DFT results

compound, symmetry, case, theory, remark, result, experiment
monoclinic Li2MnO3, -, "ε_[010] = -0.8%, uniaxial", DFT (LDA), -, length of lattice vector a 4.841 Å; lattice constant b 8.289 Å; unit-cell edge length c 4.914 Å; ρ 4.174 g/cm3; average nearest-neighbor distance 1.912 Å; distance from oxygen to the closest atom in its first coordination shell 1.871 Å, "Li2MnO3 (monoclinic layered, C2/m): a = 4.926, b = 8.512, c = 5.022 Å (powder XRD, on the paper's own axes); unstrained Li2MnO3 (monoclinic, C2/m): density 3.9 g/cm³"
ordered Ba0.5Sr0.5ZrO3, "Imm2, No. 44", -, DFT-PBEsol, doubtful, directionally averaged hole effective mass (harmonic mean) 2.381 m0, -
MgAl, R-3m, -, DFT-PBE, without LO-TO splitting, highest-frequency Γ mode without LO–TO splitting 299 1/cm, -
Al3 As4 B1, "Amm2, No. 38", (100) in-plane biaxial strain of -1.5%, DFT-PBEsol, -, volume per atom 20.1 Å3/atom, -